Calculated properties

1. hexagonal arsenious oxide (As2O3) in P63mc, no. 186, P = 12 GPa: PBEsol photon energy at which the absorption coefficient reaches 10 μm⁻¹ 2.662 eV, spectral reflectance at 589 nm 31.19 %, refractive index at 589 nm 3.514, k at 589 nm 0.223, refractive index at 193 nm 2.243, k at 193 nm 2.252; vs observed: As2O3 (cubic (arsenolite), Fd-3m) at ambient pressure: refractive index 1.755 (single crystal, at 589 nm)
2. trigonal InGa5AsSb5 in P3m1, no. 156, uniaxially strained by +2.4% along [0001]: AM05 atomic volume 29 A^3/atom
3. V2GaC MAX phase, uniaxially strained by +1% along [1-100]: r2SCAN c 12.74 Å, crystallographic density Dx 6.435 g/cc, average nearest-neighbor distance ⟨dNN⟩ 2.180 Å, min. Ga–1NN distance 2.692 Å, maximum first-shell Ga–neighbour separation r_max 2.939 Å, mean lateral strain ε_lat -0.220 %; vs observed: unstrained V2GaC (MAX phase, P63/mmc): a = 2.93, c = 12.84 Å; unstrained V2GaC (P63/mmc): density 6.39 g/cm³ (theoretical density from lattice parameters)
4. rhombohedral NaAlS2 in R3m, no. 160: PBEsol calculated minimum direct band gap 2.599 eV
5. hexagonal TlLuTe2 in P63/mmc, no. 194, using the CsLuTe2 cell parameters: PBEsol calculated energy gap 0.6 eV
6. monoclinic GeCl3F3Si in C2/m, no. 12: r²SCAN+rVV10 CBM effective mass 0.83 mₑ
7. trigonal Sn2As2Te5 in P-3m1, no. 164: LDA calculated energy gap 0.2 eV
8. tetragonal Sc4SbTe2Se in I4/mmm, no. 139: SOGGA density of states N(E) averaged over approximately EF ± 0.2 eV 0.562 states/eV per atom
9. triclinic C6H28N6S6Ge2 in P-1, no. 2, using the C6H28N6S6Sn2 cell parameters: r2SCAN (remark: doubtful: the cell isn't fully relaxed; without LO-TO splitting) highest Γ-point phonon frequency 3427 1/cm
10. Sn5Si10C in P3m1: MACE-MPA-0 (machine-learned potential) G_VRH 27.62 GPa, Young's modulus E in the Hill approximation 72.39 GPa, C11 92.63 GPa, C12 41.29 GPa, C13 45.43 GPa, C33 131.9 GPa
11. SiO2 in P6222, -2.4% uniaxial strain along [0001]: PBEsol atomic volume 14 A^3/atom; vs observed: unstrained SiO2 (P6222): volume 13.23 Å³/atom (diffraction)
12. trigonal MoVGaC in P-3m1, no. 164: RPA@r²SCAN E_f -0.4 eV/atom